First-principles data

At the PBE+U level, Ba<sub>3</sub>Al<sub>2</sub>SnO<sub>8</sub> (space group Cm) shows a reciprocal of the direction-averaged inverse hole effective mass of 2.023 m₀.
At the PBEsol level, TiAlC<sub>2</sub> (space group P4/mmm) shows a mean atomic volume of 9.8 A^3/atom.
At the r2SCAN level, B1 ScS (+2% biaxial (001) strain at constant perpendicular cell length) shows a lowest zone-center optical phonon frequency (negative if imaginary) of 277.3 cm⁻¹.
Experimentally, unstrained TiZrO4 (alloy, Pbcn) has a band gap of 3.65 eV (diffuse reflectance at room temperature). At the LDA level, TiZrO4 (space group Cmmm) (on the lattice of HfZrO4) shows a computed E<sub>g</sub> of 1.90 eV.
Experimentally, NiSb (P63/mmc) has a volume of 17.22 Å³/atom (diffraction). According to PET-MAD-S 1.6 (machine-learned potential), breithauptite (NiSb) (space group P6<sub>3</sub>/mmc) has a mean atomic volume of 17.1 A^3/atom.
According to PBE, BaCd<sub>2</sub>P<sub>2</sub> (space group P-3m1) (remark: doubtful) has a m<sub>e</sub>* of 0.15 m₀.
According to PBEsol, RuNiAl2 (space group P4/mmm) has a mean atomic volume of 12.5 A^3/atom.
At the PET-OMAD-S (machine-learned potential) level, Li<sub>2</sub>HCl (space group P4/mbm) shows a lowest zone-center optical phonon frequency (negative if imaginary) of -229.3 cm⁻¹.